DFT results

When the (001) surface of rock-salt ZrN (space group Fm-3m) (4.6 Å film) is calculated with DFT (PBEsol), the electron work function is 2.61 eV. Measurements on ZrN (Fm-3m) find a work function of 3.9 eV. When the (0001) surface of PbTi3 (space group P63/mmc) (4.7 Å film) is calculated with DFT (LDA), the electron work function is 4.44 eV. When the (001) surface of naquite (iron monosilicide) (11.2 Å thick layer) is calculated with MS2 (remark: doubtful), the electron work function is 4.54 eV. We ran DFT (LDA) on an isolated sheet of niobium(IV) selenide (space group P63/mmc, #194) (number of layers: 1) and found that its electron work function is 5.80 eV. In the lab, NbSe2 (P63/mmc) shows a work function of 5.9 eV. When the (110) wolfram surface (space group Im-3m, #229) (17.9 Å thick layer) is calculated with DFT (r2SCAN), the electron work function is 4.87 eV. When it is measured, the work function is 5.1 eV (single crystal, (110) face, relative to W foil reference taken as 4.55 eV). We ran DFT (PBEsol) on a substitutional antimony impurity at the tellurium site (Sb_Te) in a sheet of Y2Te2Se (on 1 of 14 sublattice sites) (remark: doubtful) and found that its electron work function is 5.53 eV. We ran PBE+D3(BJ) on an isolated sheet of ReSTe (space group R3m, #160) (3-layer-thick film) (remark: doubtful) and found that its electron work function is 4.57 eV. When the (110) surface of MnAu2 (space group I4/mmm) (9.4 Å film) is calculated with DFT (PBEsol), the electron work function is 4.84 eV. We ran DFT (PBEsol) on the (110) surface of W6Mo (space group C2/m) (13.0 Å film) and found that its electron work function is 4.63 eV. When the (11-20) Al6Cu2NiCo surface (space group P3m1, #156) (4.0 Å thick layer) is calculated with DFT (PBEsol), the electron work function is 4.59 eV. We ran DFT (r2SCAN) on the (11-20) NbSiC2 surface (space group P3m1, #156) (8.0 Å thick layer) and found that its electron work function is 4.21 eV. We ran DFT (PBEsol) on the (11-20) titanium(III) phosphide surface (space group P63/mmc, #194) (8.6 Å thick layer) and found that its electron work function is 4.31 eV. We ran DFT (PBE) on the (001) orthorhombic nickel monogermanide surface (space group Pnma, #62) (8.6 Å thick layer) and found that its electron work function is 4.45 eV. When an isolated sheet of Zn2NCl (space group R3m, #160) (3-layer-thick film) is calculated with DFT (LDA) (remark: doubtful), the electron work function is 3.96 eV. We ran DFT (r2SCAN) on the (010) TiHfCSi surface (space group Pmc21, #26) (14.4 Å thick layer) and found that its electron work function is 4.05 eV. When the (110) B2 SiRu surface (4.1 Å thick layer) is calculated with RPBE, the electron work function is 4.66 eV.